DFT results

- CsNa2Bi (space group Pmmn), -1% uniaxial strain along [010]: HSE maximum first-shell Na–neighbour separation r_max 3.288 Å
- LaScNi2Sn2 (space group P-3m1), at 1 GPa: r2SCAN+SOC volume per atom 20.7 Å3/atom
- RhAs (space group P63/mmc), on the lattice of RhSb: HISS (remark: without LO-TO splitting) top zone-centre optical mode 189 cm-1
- Cs2HfCl4Br2 (space group #139): AM05 (remark: doubtful) hole effective mass (harmonic mean over directions) 1.575 mₑ
- Nb3TiC2N2 (space group Pmm2), on the lattice of Nb3VC2N2: r2SCAN+SOC electronic density of states near the Fermi level (within about 0.2 eV) 0.346 states/eV per atom
- BaAg3Si (space group #160): PET-MAD-S 1.6 (machine-learned potential) (remark: without LO-TO splitting) top zone-centre optical mode 287 cm-1
- NaCN (space group #62): GGA-PBEsol ΔE_f -0.10 eV atom⁻¹; vs expt.: NaCN (III): formation enthalpy = -21.46 kcal/mol
- Zr4S2Se5Te (space group #156): r2SCAN+D3(BJ) electronic density of states near the Fermi level (within about 0.4 eV) 0.200 states/eV per atom
- La3SnO (space group #221), -1.6% biaxial strain parallel to (001): GGA-PBEsol (remark: without LO-TO splitting) top zone-centre optical mode 391 cm-1
- Pt3Al (space group Pm-3m), -1.2% biaxial strain in the (001) plane: PET-OMAD-S (machine-learned potential) lowest zone-center optical phonon frequency (negative if imaginary) 107.7 cm-1
- AlB2-type HfB2 (space group #191), +1.5% biaxial strain parallel to (10-10): r²SCAN volume per atom 10.1 Å3/atom; vs expt.: unstrained HfB2 (P6/mmm): volume = 9.90 Å³/atom (diffraction)
- InAlAsBi (space group Pmmn), on the lattice of InAlAsSb: WC electronic density of states near the Fermi level (within about 0.2 eV) 0.356 states/eV per atom
- NbVRu2 (space group #123): PBEsol+SOC electronic density of states near the Fermi level (within about 0.2 eV) 1.575 states/eV per atom
- ordered Mg0.8Zn0.2O (space group #166), +0.8% biaxial strain parallel to (0001): r²SCAN strain energy 1.351 meV per atom, mean in-plane normal stress in the tension-positive convention 3.168 GPa
- LaRhGa3 (space group Fmm2): HISS electronic density of states near the Fermi level (within about 0.4 eV) 0.449 states/eV per atom
- RuPd5 (space group #189), uniaxially strained by +3% along [11-20], zero transverse strain: r²SCAN electronic density of states near the Fermi level (within about 0.2 eV) 1.917 states/eV per atom, strain energy 11.31 meV per atom, tension-positive uniaxial stress 7.661 GPa